Simulation summary

Compound	Space group	System	Method	Remark	Result	measured
PtSnZr2Se8	-	2D sheet	HSE06	-	EA 5.2 eV	-
tetragonal GeSi3	P-4m2, tetragonal	-	GFN1-xTB (tight binding)	-	compression modulus 81 GPa	-
GaSe	P-6m2	-	r2SCAN	doubtful: it includes the strain energy of another functional's geometry	E_form -0.7 eV atom⁻¹	formation enthalpy -159 kJ/mol, or -0.824 eV/atom (298 K)
trigonal Mn3CdSe4	P3m1, trigonal	+1.6% (0001) biaxial strain	PBE	-	relative change in the (0001) interplanar spacing -1.669 %	-
wurtzite magnesium telluride	-	-1% (0001) biaxial strain	r2SCAN	-	computed minimum vertical band gap 3.163 eV	unstrained MgTe (β, wurtzite, P63mc): band gap 3.49 eV (direct)
B2 PtHf	Pm-3m, cubic	-	LDA	-	density of states N(E) averaged over approximately EF ± 0.2 eV 0.786 states/eV per atom	-
normal spinel dizinc stannate	-	-	HSE06	-	computed minimum vertical band gap 2.122 eV	-
rhombohedral Ga4InP4Sb	R3m, rhombohedral	uniaxial ε_[0001] = +1%, ε⊥ = 0	r2SCAN	-	strain energy per atom 1.068 meV per atom; uniaxial stress (tension positive) 1.557 GPa	-
CrPdO2 delafossite	-	[0001]–[1-100] shear strain: +1.2%	PBE	not the ground state	net magnetic moment μ 0.7 μ_B/atom	-
monoclinic Tl2N2O3S3	Pm, monoclinic	-	revPBE	-	harmonic mean of the directional hole effective masses 1.613 m0	-
Pb2TiSnO6	Pmm2	on the lattice of Ba2TiSnO6	GW (G0W0 from PBE)	-	computed minimum vertical band gap 3.228 eV	-
orthorhombic CoIrRu	Imm2, orthorhombic	-	PBEsol	-	net magnetic moment μ 0.3 μ_B/atom	-
rhombohedral Cr2YLaO6	R3, rhombohedral	uniaxial strain ε = +2% along [0001]	PBE	-	lattice parameter a 5.493 Å; c-axis lattice parameter 13.37 Å; crystallographic density Dx 6.100 g/cm3; mean nearest-neighbor separation 2.049 Å; shortest Cr nearest-neighbour distance 1.977 Å; largest Cr–ligand distance in the first coordination shell 2.005 Å	-
VNbO4	P-4m2	-	MS2	-	computed band-gap energy 0.0 eV	-
hexagonal VWS4	P-6m2, hexagonal	-	PBEsol	-	net magnetic moment μ 0.1 μ_B/atom	-
rhombohedral Ge5SiN8	R-3m, rhombohedral	+3% equibiaxial strain in (0001), other strain components zero	PET-OMat-S+D3(BJ) (machine-learned potential)	-	strain energy per atom 30.49 meV per atom; average in-plane stress (tensile positive) 15.55 GPa	-
tetragonal TaS4	P4/mcc, tetragonal	-	PBE	doubtful	density of states N(E) averaged over approximately EF ± 0.2 eV 0.235 states/eV per atom	-
hexagonal MoZrS4	P-6m2, hexagonal	at the lattice parameters of TiMoS4	BLYP	doubtful	density of states N(E) averaged over approximately EF ± 0.2 eV 0.151 states/eV per atom	-
orthorhombic CuInO	Pma2, orthorhombic	at 4 gigapascals	PBE	-	volume per atom 16 Å3/atom	-
orthorhombic ZnCd2F6	Immm, orthorhombic	at 12 gigapascals	PBE	-	CBM effective mass 0.38 m0	-
tetragonal ZnSr2N2	I4/mmm, tetragonal	+2% equibiaxial strain in (100), other strain components zero	HSE06@PBE	-	computed minimum vertical band gap 1.594 eV	-
tetragonal MnZn7As4	P-42m, tetragonal	at 1 gigapascals	RPBE	-	density of states N(E) averaged over approximately EF ± 0.4 eV 0.371 states/eV per atom; spin polarization ratio near the Fermi energy 3.32 %; highest spin magnetic moment among all atomic sites 2.829 μB	-
cadmoselite (cadmium(II) selenide)	-	+0.8% (0001) biaxial strain	bond-order (force field)	-	volume per atom 28 Å3/atom	unstrained CdSe (P63mc): volume 28.05 Å³/atom (diffraction)
trigonal SnSi4C5	P3m1, trigonal	-	HSE06@PBE	-	computed minimum vertical band gap 3.511 eV	-
tetragonal PbZrBa2O6	P4/mmm, tetragonal	-	PBE	-	G_VRH 74.88 GPa; isotropic Young's modulus in the Voigt–Reuss–Hill (VRH) scheme 187.8 GPa; elastic tensor component C11 225.2 GPa; elastic tensor component C12 86.86 GPa; elastic tensor component C13 69.16 GPa	-
InGaN2	P3m1	-0.75% biaxial strain in the (0001) plane	GFN1-xTB (tight binding)	-	strain energy per atom 0.843 meV per atom; average in-plane stress (tensile positive) -1.226 GPa	-
Mg2SnSiN4	I-4	+1.5% uniaxial strain along [100], other dimensions held	LDA	-	mean nearest-neighbor separation 1.880 Å; shortest Mg nearest-neighbour distance 2.067 Å; largest Mg–ligand distance in the first coordination shell 2.112 Å	-
monoclinic Ge8SSe7	Cm, monoclinic	+2.4% (001) biaxial strain	rev-vdW-DF2	-	strain energy per atom 7.265 meV per atom; average in-plane stress (tensile positive) 1.980 GPa	-
monoclinic Al2GaScN4	Pm, monoclinic	-	PET-MAD-S 1.6 (machine-learned potential)	-	G_VRH 88.79 GPa; isotropic Young's modulus in the Voigt–Reuss–Hill (VRH) scheme 229.1 GPa; Hill-averaged Poisson ratio 0.290; vL (polycrystal) 8.648 km/s; vt (polycrystal) 4.702 km/s; elastic-constant Debye temperature TD 689.7 K	-
trigonal VNb4TiN6	P3m1, trigonal	-	MACE-MPA-0 (machine-learned potential)	-	volume per atom 10 Å3/atom	-
MgZn4O5	R3m	+1% biaxial strain in the (10-10) plane	rigid-ion Morse (force field)	-	volume per atom 12 Å3/atom	-
trigonal Nb2TiCN2	P-3m1, trigonal	-	MACE-MPA-0 (machine-learned potential)	-	volume per atom 11 Å3/atom	-